Calculated properties

Sb2 Se1 Te2 [Pnma] / LDA / calculated maximum gap around the Fermi energy: 0.270 eV / calculated gap between the highest occupied and lowest unoccupied levels: 0.270 eV; vs experiment: Sb2 Se1 Te2 (R-3m): band gap = 0.34 eV (296 K, optical transmission)